1. chalcopyrite CdSiP₂: DFT-HSE06 lattice constant a 5.688 Å, c 10.486 Å; vs experiment: a = 5.678, c = 10.431 Å (chalcopyrite, 298 K)
2. Tm₂CdS₄ thiospinel: rev-vdW-DF2 (remark: 4f levels left out) computed minimum direct band gap 1.09 eV; vs experiment: optical gap = 2.4 eV (spinel, approximate, optical absorption)
3. rock-salt PbSe in Fm-3m: MACE-MPA-0 (a learned potential that was trained on PBE), at its own relaxed structure and not DFT's atomic volume 30.2 A^3/atom; vs experiment: volume = 28.67 Å³/atom (298 K, diffraction)
4. Re2Al in I4/mmm: DFT-r2SCAN formation energy -0.30 eV per atom
5. rhombohedral BiFeO₃: BEEF-vdW atomic volume 13.0 A^3/atom; vs experiment: volume = 12.36 Å³/atom (296 K, diffraction)
6. rock-salt CaSe: r2SCANh (remark: without LO-TO splitting) ω_max(Γ) 181 cm⁻¹; vs experiment: highest zone-centre phonon = 168 cm⁻¹ (single crystal, infrared reflection)
7. CsYZnSe₃ in Cmcm, geometry optimized at the r²SCAN+rVV10 level: r2SCAN+rVV10 with independent particles and HSE06's gap, where absorption reaches 1 per μm (remark: by direct transitions alone, 0.15 eV above the indirect gap) computed opt. band gap 3.20 eV; vs experiment: band gap = 2.29 eV ((001) face, optical)
8. B27 TiSi: DFT-PBEsol lattice constant a 6.458 Å, b-axis length 3.619 Å, c 4.967 Å; vs experiment: a = 6.55, b = 3.64, c = 4.99 Å (published cell of synthetic TiSi, on the paper's own axes)
9. Cu₂Sb in P4/nmm: vdW-DF-cx atomic volume 16.0 A^3/atom; vs experiment: volume = 16.28 Å³/atom (diffraction)
10. Tl₄PbTe₃ in I4/mcm: r2SCANh atomic volume 33.4 A^3/atom; vs experiment: volume = 31.96 Å³/atom (diffraction)
11. antifluorite Rb2S in Fm-3m: MS2 formation energy -1.12 eV per atom; vs experiment: formation enthalpy = -83.2 kcal/mol (298 K)
12. K2AgIn3Se6 in C2/c: r2SCANh computed energy gap 2.16 eV